Calculated properties

TlInP2S6 [P21] by DFT-HSE06 => mean distance between the indium site and the 5 closest atoms 2.585 angstrom
orthorhombic Gd$_{3}$RuO$_{7}$ [Cmcm, #63], -0.75% biaxial strain in the (010) plane by DFT-PBEsol => cell parameter a 10.49 angstrom, b 7.294 angstrom, cell length c 7.321 angstrom, ρ 8.119 g/cm^3, mean nearest-neighbour distance 2.077 angstrom, minimum first-shell coordination distance d$_{min}$ of O 1.940 angstrom [measured: Gd3RuO7 (Cmcm): a = 10.643, b = 7.345, c = 7.38 Å (diffraction, on the paper's own axes)]
tetragonal BaSrTi$_{2}$O$_{6}$ [P4mm, #99], +1.6% biaxial strain in the (001) plane, other dimensions held by rigid-ion Morse (force field) (remark: doubtful) => ΔE vs. the undeformed cell 6.961 meV/atom, avg. in-plane stress (+ = tension) 5.351 GPa
tetragonal La$_{2}$Pd$_{2}$Tl [P4/mbm, #127], at 4.5 GPa by DFT-r2SCAN (remark: doubtful) => electronic DOS in a window of about ±0.2 eV centered on the Fermi energy 0.494 states/eV per atom
monoclinic PbBiTe$_{3}$ [P2$_{1}$/m, #11] by DFT (LDA) (remark: doubtful: it includes the strain energy of another functional's geometry) => heat of formation -0.2 eV/atom
Lu2Si2S7 [C2/m] by DFT-PBEsol => computed band gap 1.4 eV
tetragonal CdGa$_{2}$ [I4/mmm, #139] by DFT-r2SCAN => heat of formation 0.1 eV/atom
trigonal Mn$_{2}$GeI$_{6}$ [P$\bar{3}$1m, #162] by DFT (LDA) (remark: without LO-TO splitting) => highest-frequency Γ mode without LO–TO splitting 182 cm⁻¹